Boltzmann equation in r2SCAN run on orthorhombic MgGeN2 (Pna21, no. 33) finished: relative coherence contribution to the lattice thermal conductivity at room temperature (BTE, r2SCAN) = 0.40 %, max-to-min anisotropy ratio of the phonon thermal conductivity at room temperature from r²SCAN BTE calculations = 1.08, lowest directional κ_L at room temperature (r2SCAN) = 62.6 W m⁻¹ K⁻¹, average phonon linewidth-to-frequency ratio at room temperature from the Boltzmann transport equation with r2SCAN = 0.41 %, direction-averaged lattice contribution to the thermal conductivity at room temperature from Boltzmann transport theory at the r2SCAN level = 65.48 W m⁻¹ K⁻¹
DFT-r2SCAN run on LaIrIn2 (Pbcm, no. 57) finished: bulk modulus K = 89 GPa
DFT-r2SCAN run on Ba3Ru2O7 (I4/mmm, no. 139) finished: photon-energy span of the optically clear window above the lowest-lying plasmon mode = 0.84 eV, width of the hyperbolic energy window = 0.42 eV, chroma C* = 13, CIE L* = 47, CIELAB red–green component = -4, b* = -13
DFT-r2SCAN run on Ti3SnO (Cmcm, no. 63) finished: bulk modulus K = 146 GPa
DFT-HSE06 run on Zn2BeO3 (Cmc21) finished: formation energy = -1.96 eV per atom
DFT-r2SCAN run on Y5BS4 (I4/m, no. 87) finished: formation energy = -1.98 eV per atom
r2SCAN, from the Fermi surface run on ScRh2Sn2 (P4/nmm, no. 129) finished: average Drude plasma frequency = 3.87 eV
DFT-r2SCAN run on BaLaGa3O7 (Cmm2, no. 35) finished: electronic contribution to the dielectric constant = 3.46, lowest optical phonon frequency ω_opt(Γ) = 53 cm⁻¹, highest Γ-point phonon frequency including LO–TO splitting = 824 cm⁻¹, mean infrared-active phonon frequency = 158 cm⁻¹
r2SCAN+rVV10 run on Ba2ZnSb2 (Ibam, no. 72) finished: highest principal lattice thermal conductivity (LTC) at room temperature from an r2SCAN phonon BTE calculation = 1.96 W m⁻¹ K⁻¹
r2SCAN+U run on La2MgMnO6 (R-3, no. 148) finished: maximum local magnetic moment = 2.57 Bohr magnetons, net magnetization = 0.00 T, FM stabilisation energy against the most favourable competing order = -4 meV per magnetic atom
DFT-r2SCAN run on GaAl2N3 (Cm, no. 8) finished: electronic contribution to the dielectric constant = 4.56, lowest optical phonon frequency ω_opt(Γ) = 164 cm⁻¹, highest Γ-point phonon frequency including LO–TO splitting = 871 cm⁻¹, mean infrared-active phonon frequency = 614 cm⁻¹
DFT-PBEsol run on A15 Ta3Sn finished: ω_log (with SOC) = 10.5 meV, London penetration depth λ_L in the clean limit, including SOC = 98 nm, clean-limit coherence length with SOC = 3.0 nm, Fermi-surface variation of the superconducting energy gap Δ, spin-orbit interaction included = 21 %, λ_ep⟨(ħω)²⟩ including spin–orbit effects = 394 meV²
a Pourbaix diagram (r2SCAN, with tabulated energies of ions and oxides) run on θ-Ni2Si (P63/mmc, no. 194), pH: 7 finished: Pourbaix decomposition energy at pH 7 and 1.23 V = 4.16 eV per atom, proportion of atoms other than O and H forming aqueous or gaseous species at 1.23 V and pH 7 = 100 %, volume of O-bearing solid corrosion products normalized to the volume of material consumed (pH 7, 1.23 V) = 0.0
DFT-HSE06 run on antifluorite K2Te finished: volume per atom = 45.8 A^3/atom; vs experiment: volume = 45.15 Å³/atom (diffraction)
phonons alone in r2SCAN, at 300 K run on La2Cu2Ga (Immm) finished: conduction-electron mean free path at room temperature calculated with r2SCAN plus any correction for spin-orbit interaction = 0.9 nm, intrinsic (phonon-limited) resistivity ρ_e-ph at room temperature (r²SCAN plus SOC correction, if any) = 167.51 μΩ-cm
r2SCAN+rVV10 run on AgHgSbSe2 (P21/m, no. 11), (010) slab finished: surface energy = 0.16 J/m^2